Simulation summary

In experiments on AuNaTe (P63/mmc), the volume is 25.54 Å³/atom (diffraction).
Task: estimate the HSE06 hybrid DFT result for AuNaTe (P63mc, No. 186) (remark: doubtful).
Answer: volume 27 Å³/atom

Q: What does r2SCAN meta-GGA give for ordered BaS0.2Se0.8 (Immm, No. 71)?
A: The volume is 36 Å³/atom.

Q: What does r2SCAN meta-GGA give for chalcopyrite ZnSnP2 (I-42d) (+3% uniaxial strain along [110])?
A: The energy relative to the unstrained cell is 6.839 meV/atom and the uniaxial stress, positive in tension is 3.180 GPa.

Task: estimate the DFT (PBEsol) result for Al2InNP2 (Imm2, No. 44).
Answer: lowest optical phonon at the zone centre (negative if imaginary) 121.9 cm⁻¹

Task: estimate the r2SCAN meta-GGA result for antiperovskite Mg3NBi.
Answer: shear modulus (Hill average) 62.54 GPa, Young's modulus (Hill average) 149.6 GPa, elastic constant C11 146.3 GPa, elastic constant C12 49.98 GPa, elastic constant C44 74.52 GPa and highest zone-centre vibration of the computed cell 434.9 cm⁻¹

Task: estimate the r²SCAN+D3(BJ)-ATM result for lanthanum disilicate (C2/m, No. 12) (lattice fixed to that of La2Ti2O7).
Answer: calculated smallest direct gap 4.810 eV

Task: estimate the HSE06 hybrid DFT result for beryllium nitride (P63/mmc, No. 194) ((0001) biaxial strain, ε = +1.2%) (remark: without LO-TO splitting).
Answer: highest zone-center phonon 1143 cm-1

Q: What does SCAN give for ordered Sn0.375Si0.125Ge0.5 (Amm2, No. 38)?
A: The volume is 27 Å³/atom.

Q: What does r²SCAN+D3(BJ) give for Sn2HfS4Se2 (Cm, No. 8) ((001) biaxial strain, ε = +2.4%)?
A: The volume is 25 Å³/atom.

Task: estimate the r2SCAN meta-GGA result for CuMgNaSe2 (P2/c, No. 13).
Answer: electron effective mass 0.33 m_e

Experiment gives unstrained PtGe (Pnma) a volume of 16.08 Å³/atom (diffraction).
Task: estimate the PET-OMat-S (machine-learned potential) result for orthorhombic platinum monogermanide ((001) biaxial strain, ε = -3%).
Answer: volume 16 Å³/atom

Task: estimate the DFT (PBEsol) result for HfCu2STe2 (C2/m, No. 12).
Answer: formation energy -0.6 eV/atom

Q: What does HSE06 hybrid DFT give for HfCdF6 (Fm-3m, No. 225)?
A: The volume is 19 Å³/atom.

Task: estimate the r2SCAN meta-GGA result for Ca4GeS5 (I4).
Answer: volume 23 Å³/atom

Task: estimate the HSE06 hybrid DFT result for Au4Pd6LaBa (Immm, No. 71).
Answer: formation energy -0.6 eV/atom

Q: What does PET-MAD-S 1.6 (machine-learned potential) give for Ga2GeS (I-42d, No. 122)?
A: The elastic constant C44 is 39.72 GPa, the Poisson's ratio (Hill average) is 0.285, the longitudinal speed of sound in a polycrystal is 4.751 km/s, the transverse speed of sound in a polycrystal is 2.605 km/s and the elastic Debye temperature is 308.0 K.